Calculated properties

compound & symmetry & system & method & remark & result & experiment \\
\hline
tin dioxide & P3_221 & (0001) facet, 6.3 Å thick film & HSE06@PBE & - & theoretical energy band gap 2.95 eV & bulk SnO2 (P42/mnm): band gap = 3.54 eV \\
Na2CdSi & F-43m & (110) facet, 9.9 Å thick film & GGA-PBEsol & doubtful: it includes the strain energy of another functional's geometry & surface energy γ 0.43 J/m2 & - \\
manganese antimonide & P6_3/mmc & - & GGA-PBEsol & - & average DOS within approximately ±0.4 eV of the Fermi level 0.812 states/eV per atom; spin polarization ratio near the Fermi energy -29.21 %; maximum site-projected spin moment 2.904 Bohr magnetons & ordered moment = 3.3 μB (powder, for Mn, 293 K, form factor extrapolated to H = 0, neutron diffraction) \\
fluorite thoria & - & substitutional fluorine impurity at the oxygen site (FO), site fraction 1/16 & r²SCAN & - & M_tot per cell 1 Bohr magnetons; maximum site-projected spin moment 0.044 Bohr magnetons & - \\
γ-TiCu & - & - & EAM (force field) & - & volume 14.8 Å^3/atom & volume = 14.22 Å³/atom (diffraction) \\
Ti3Co3GeSi2 & P-6 & substitutional antimony impurity at the silicon site (SbSi) (next to 3 Co and 6 Ti), site fraction 1/6 & MACE-MPA-0 (machine-learned potential) & - & substitution energy E_sub 1.49 eV & - \\
2H-WTe2 & P63/mmc & sheet, 3 layers & rev-vdW-DF2 & - & ionisation energy 4.81 eV & - \\
monoclinic lithium carbonate & - & (001) facet, 11.2 Å thick film & PBE0@PBE & - & electron affinity χ 0.35 eV & - \\
LiAg & P6_3/mmc & - & GGA-PBEsol & - & average DOS within approximately ±0.2 eV of the Fermi level 0.317 states/eV per atom; average Fermi velocity 10.25 10⁵ m/s & - \\
LaNiBN & P4/nmm & (001) facet, 14.9 Å thick film & r²SCAN & doubtful: it includes the strain energy of another functional's geometry & surface energy γ 0.97 J/m2 & - \\
Co4GeSi3 & R3 & neutral Co vacancy (next to 6 Co, 1 Ge and 6 Si), 32-atom cell, from the pure elements & GGA-PBEsol & doubtful: it includes the strain energy of another functional's geometry & E_f 1.59 eV & - \\
YNbN2S & P-6m2 & (11-20) surface, 7.3 Å film & GGA-PBEsol & - & electron affinity χ 4.82 eV & - \\
sodium tetrasulfide & I-42d & (110) facet, 10.3 Å thick film & optB88-vdW & - & electron affinity χ 3.64 eV & - \\
Li2TaNbO6 & R-3 & (11-20) facet, 10.4 Å thick film & GGA-PBE & doubtful: the cells may differ in a second way, such as a distortion that only some of them made, so their differences needn't come from the stated change & ionisation energy 6.81 eV & - \\
tungstenite (tungsten disulfide) & P6_3/mmc & free-standing 2D crystal, 2-layer & HSE06@PBE & - & electron affinity χ 3.59 eV & WS2 (R3m): electron affinity = 3.62 eV (film, 1 layer, inverse photoemission with UPS) \\
brookite (titanium dioxide) & - & (010) facet, 9.3 Å thick film & HSE & - & ionisation energy 9.06 eV & TiO2 (phase not stated): ionisation energy = 7.3 eV \\
VMo3N4 & P-3m1 & neutral boron at an interstitial site (B_i), pure-element reservoirs, 32-atom supercell & vdW-DF-cx & doubtful: it includes the strain energy of another functional's geometry & E_f 4.03 eV & - \\
hcp Ag & P63/mmc & - & r²SCAN & - & average DOS within approximately ±0.4 eV of the Fermi level 0.266 states/eV per atom & - \\
MoSi2-type FeAl2 & - & - & GGA-PBEsol & - & volume 12.5 Å^3/atom & - \\
tantala & Pmmn & (010) facet, 13.1 Å thick film & HSE06@PBE & - & electron affinity χ 3.95 eV & Ta2O5 (phase not stated): electron affinity = 3.2 eV \\
Hf3SnSe3S5 & Cm & - & PBE+D3(BJ) & - & average DOS within approximately ±0.4 eV of the Fermi level 0.137 states/eV per atom; E_mix (ref. Sn4Se3S5 and Hf4Se3S5, both Cm) 50.51 meV per atom & - \\
Cu5NiO8 & R-3m & - & CHGNet 0.3.0 (machine-learned potential) & - & GH 28.08 GPa; Hill Young's modulus EH 79.07 GPa; maximum phonon frequency at Γ (simulation cell) 461.1 cm^-1; E_mix (ref. Ni3O4 and Cu3O4, both Fd-3m) -9.917 meV per atom; ν_VRH 0.408; longitudinal wave speed cL in a polycrystal 5.553 km/s & - \\
TiWMo2Al12 & P-1 & - & EAM (force field) & - & volume 16.8 Å^3/atom & - \\
BiSbSeTe2 & P2/m & free-standing 2D crystal, 2-layer & PET-OMat-S+D3(BJ) (machine-learned potential) & - & cleaving energy 0.40 J/m2 & - \\